First-principles data

We ran RPA@r²SCAN on ScTiP (P4/nmm, no. 129) and found that its E_form is -1.2 eV atom⁻¹.
When LuGa4AlP6 (P3m1, no. 156) is calculated with r²SCAN+SOC, the E_form is -0.6 eV atom⁻¹.
When Au3Li (P4/mmm) is calculated with BEEF-vdW, the E_form is -0.3 eV atom⁻¹.
We ran DFT-HSE06 on Ti2AgCuAl2 (P-6m2, no. 187) and found that its E_form is -0.2 eV atom⁻¹.
When MgZnCd5Te7 (Cm, no. 8) is calculated with DFT-r2SCAN, the E_form is -0.6 eV atom⁻¹.
When CsRb2InBr4 (P2/m, no. 10) is calculated with optB88-vdW (remark: doubtful: it includes the strain energy of another functional's geometry), the E_form is -1.8 eV atom⁻¹.
When Au2Cu2Sn (I4mm, no. 107) is calculated with MACE-MPA-0 (machine-learned potential), the E_form is 0.0 eV atom⁻¹.
When V4CP2N (P-3m1, no. 164) is calculated with DFT-r2SCAN, the E_form is -0.9 eV atom⁻¹.
When Cs2Li2OIBr (I4mm, no. 107) is calculated with DFT-HSE06, the E_form is -1.4 eV atom⁻¹.
When CaPdAl6 (P4/mmm, no. 123) is calculated with LAK, the E_form is -0.4 eV atom⁻¹.
When TiRhAl2 (P4/mmm, no. 123) is calculated with DFT-PBEsol, the E_form is -0.7 eV atom⁻¹.
We ran optB86b-vdW on In3Ga5P2As6 (R3m, no. 160) (remark: doubtful: it includes the strain energy of another functional's geometry) and found that its E_form is -0.2 eV atom⁻¹.
We ran rVV10 on LiHgBr3 (C2/m, no. 12) and found that its E_form is -1.1 eV atom⁻¹.
When CsKNa2S2 (P4mm) is calculated with DFT-r2SCAN, the E_form is -1.3 eV atom⁻¹.
We ran MACE-MPA-0 (machine-learned potential) on Ba2AuAs (R3m, no. 160) and found that its E_form is -0.9 eV atom⁻¹.
We ran DFT-HSE06 on lithium zirconate (Li2ZrO3) (Cmmm, no. 65) and found that its E_form is -2.9 eV atom⁻¹. Experiment gives Li2ZrO3 (C2/c) a formation enthalpy of -1762 kJ/mol (298 K, Kubaschewski's thermochemical tables).
When TiNiCuZn (F-43m, no. 216) is calculated with DFT-r2SCAN, the E_form is -0.3 eV atom⁻¹.
When Al7Sb (P-6m2, no. 187) is calculated with r²SCAN+SOC, the E_form is 0.2 eV atom⁻¹.
We ran WC on SnGeN2 (I-42d) (remark: doubtful: it includes the strain energy of another functional's geometry) and found that its E_form is 0.3 eV atom⁻¹.
We ran BEEF-vdW on Zr2SSe3 (C2/m) (remark: doubtful: it includes the strain energy of another functional's geometry) and found that its E_form is -1.4 eV atom⁻¹.
When MgHg5ZnTe7 (R3m, no. 160) is calculated with DFT-PBEsol, the E_form is -0.3 eV atom⁻¹.
We ran TM on Hf4CoP (I422) (remark: doubtful: it includes the strain energy of another functional's geometry) and found that its E_form is -0.7 eV atom⁻¹.
We ran MACE-MPA-0 (machine-learned potential) on Al3InSe4 (Pm-3m) and found that its E_form is -0.4 eV atom⁻¹.
We ran DFT-PBEsol on BaYB2O6 (R-3, no. 148) and found that its E_form is -2.8 eV atom⁻¹.
When MnFe7 (Fm-3m, no. 225) is calculated with TM, the E_form is 0.2 eV atom⁻¹.
We ran MACE-MPA-0 (machine-learned potential) on Ba3Sr3As4P2 (P-62m, no. 189) and found that its E_form is -1.0 eV atom⁻¹.
We ran DFT (LDA) on AlLa2Y (P4mm) (remark: doubtful: it relaxed to a cell whose proportions differ from the given one's by over 8%) and found that its E_form is -0.2 eV atom⁻¹.
We ran DFT-HSE06 on SiC (Ama2) and found that its E_form is 0.8 eV atom⁻¹. In experiments on SiC (phase not stated), the formation enthalpy is -0.325 eV/atom (298 K).
We ran DFT-HSE06 on bismuth stannate (Bi2Sn2O7) (C2/m, no. 12) and found that its E_form is -1.3 eV atom⁻¹.
We ran MACE-MPA-0+D3(BJ) (machine-learned potential) on ICl (P21/c) and found that its E_form is -0.6 eV atom⁻¹. In the lab, ICl (P21/c) shows a formation enthalpy of -35 kJ/mol (monoclinic).
We ran mBEEF on Ni2CuAl3 (Cmmm, no. 65) and found that its E_form is -0.6 eV atom⁻¹.
When SnCdS2 (C2, no. 5) is calculated with DFT-PBEsol, the E_form is -0.5 eV atom⁻¹.